Computed values

PBEsol predicts that orthorhombic AlBN<sub>2</sub> (Pmc2<sub>1</sub>) (+3% [100] uniaxial strain, lateral dimensions fixed) (remark: doubtful) has an electron effective mass of 0.68 m0.
PBEsol predicts that NaInI2O6 (Pc) (+1.5% biaxial strain in the (001) plane) has a volume of 21.8 Å3/atom.
PBE gives 3C-silicon carbide a calculated minimum direct band gap of 4.527 eV. When it is measured, the smallest direct gap is 6.0 eV (3C, 298 K).
WC gives hexagonal close-packed nickel a density of states N(E) averaged over approximately E<sub>F</sub> ± 0.2 eV of 1.968 states/eV per atom, a DOS spin polarization near E<sub>F</sub> of -82.91 % and a highest spin magnetic moment among all atomic sites of 0.642 Bohr magnetons. Measurements on Ni (Fm-3m) find an ordered moment of 0.6 μB (for Ni, reduced to saturation at 0 K).